| compound | symmetry | system | theory | remark | result | expt. |
|---|---|---|---|---|---|---|
| Hf3ZrS7Te | P3m1 | - | HISS | doubtful | density of states within about 0.4 eV of the Fermi level 0.112 states/eV per atom | - |
| RuPt6Pd | P4/mmm | Co substituting for Pd, 1 in 4 | GGA-PBEsol | - | density of states within about 0.4 eV of the Fermi level 1.416 states/eV per atom; spin polarisation near the Fermi level -4.35 %; largest spin moment on one atom 1.998 μB | - |
| NaLiZnTe₂ | #156 | - | r²SCAN+SOC | doubtful: it includes the strain energy of another functional's geometry | formation energy -0.91 eV per atom | - |
| Ta₂MnRu | #123 | - | HSE | doubtful: it includes the strain energy of another functional's geometry | formation energy -0.09 eV per atom | - |
| Zr₂Ir₂Cu₂AlGa | #115 | - | GGA-PBEsol | - | computed band gap 0.00 eV | - |
| Hf₃ZrC₃N | #8 | neutral nitrogen vacancy (next to 3 Hf and 3 Zr), cell size N_atoms = 48 | r²SCAN+SOC | - | density of states within about 0.4 eV of the Fermi level 0.155 states/eV per atom | - |
| Sc₃Ir₂Cu | #123 | neutral antisite iridium on the scandium sublattice (14-fold site), 24-atom simulation cell, with respect to the elemental phases | r²SCAN | - | formation energy 1.80 eV | - |
| HfGeTe | - | (100) film, t ≈ 10 Å, outermost Ge atoms replaced with Sn | r²SCAN | doubtful | density of states within about 0.2 eV of the Fermi level 0.256 states/eV per atom | - |
| YIn₂Sc₃Pd₆ | #71 | - | vdW-DF-cx | doubtful: it includes the strain energy of another functional's geometry | formation energy -0.82 eV per atom | - |
| CoPd2 | Immm | (001) surface, 12.1 Å film | BLYP | - | work function 4.20 eV | - |
| Zr₂Sn | #194 | (101̄0) surface, 8.7 Å thick film | r²SCAN | - | work function 3.96 eV | - |
| ThRuSi₃ | #107 | neutral hydrogen interstitial, 25-atom simulation cell, with respect to the elemental phases | r²SCAN | - | formation energy 0.57 eV | - |
| AlB2P2As | C2 | (100) surface, 15.4 Å film | vdW-DF3-opt1 | - | ionization potential 5.02 eV | - |
| Hf₂Ni₄ZnIn | - | (10-10) film, t ≈ 7 Å, outermost Ni atoms replaced with Co | GGA-PBEsol | - | density of states within about 0.2 eV of the Fermi level 0.741 states/eV per atom | - |
| SrHg₃ | #194 | (0001) surface, 7.6 Å thick film | PET-OMat-S (machine-learned potential) | - | surface energy 0.39 J/m² | - |
| HfSn₃S₆Se₂ | #156 | neutral antisite selenium on the sulfur sublattice (site 5 of 6), 36-atom simulation cell, with respect to the elemental phases | vdW-DF2 | doubtful: it includes the strain energy of another functional's geometry | formation energy 0.82 eV | - |
| brannerite UTi₂O₆ | - | - | GGA-PBEsol | - | shortest distance between two atoms 1.880 Å | - |
| RbNa₂Au₃Bi₂ | #166 | - | r²SCAN | doubtful: the k-mesh, or the interpolation on it, may be too coarse | lattice constant a 5.874 Å; lattice constant c 23.41 Å | - |
| In5N2P3 | Cm | (010) surface, 7.8 Å film | r²SCAN+D4 | - | ionization potential 5.42 eV | - |
| Ca₂Ni₂GaC | #71 | - | r²SCAN | - | volume 17.8 Å³ per atom | - |
| PdNiIn₂ | #225 | neutral antisite nickel on the palladium sublattice, cell size N_atoms = 32 | N12 | - | density of states within about 0.4 eV of the Fermi level 0.438 states/eV per atom | - |
| Rh₂Pd | #139 | (100) surface, 4.0 Å thick film | r²SCAN | - | surface energy 2.25 J/m² | - |
| NbRh | #51 | (110) surface, 7.8 Å thick film | HSE | - | computed band gap 0.00 eV | bulk NbRh (L1_0, P4/mmm): band gap = 0 eV (a metal, no gap) |
| RaSrCdSb₂ | #36 | (010) surface, 9.4 Å thick film | GGA-PBEsol | - | ionization potential 2.48 eV | - |
| D019 Ni₃In | - | silicon-for-indium substitution, site fraction 1/6 | GGA-PBEsol | - | substitution energy -1.25 eV | - |
| Cu8In3Sn | P3m1 | neutral In vacancy (next to 12 Cu, 1 In and 3 Sn), 36-atom cell | HISS | - | density of states within about 0.4 eV of the Fermi level 0.210 states/eV per atom | - |
| CdMn₂Br₆ | #162 | - | LAK | - | computed band gap 3.07 eV | - |
| SrAg₂SnS₃Se | #1 | vanadium-for-tin substitution, site fraction 1/4 | PET-OMat-S (machine-learned potential) | - | substitution energy -0.65 eV | - |
| BaMgSe₂O₈ | #148 | - | r²SCAN | - | volume 13.8 Å³ per atom | - |
| MgMoRh₂ | #123 | indium-for-magnesium substitution, site fraction 1/8 | r²SCAN | - | density of states within about 0.4 eV of the Fermi level 0.605 states/eV per atom | - |
| ThCd₂ | #191 | (112̄0) surface, 7.5 Å thick film | GGA-PBEsol | - | surface energy 1.12 J/m² | - |
| WPbO₄ | #198 | bismuth-for-tungsten substitution, site fraction 1/4 | WC | - | computed widest gap near the Fermi level 1.839 eV; computed gap between filled and empty levels 0.000 eV | undoped WPbO4 (I41/a): optical gap = 4.3 eV (exciton peak from polarized reflectivity) |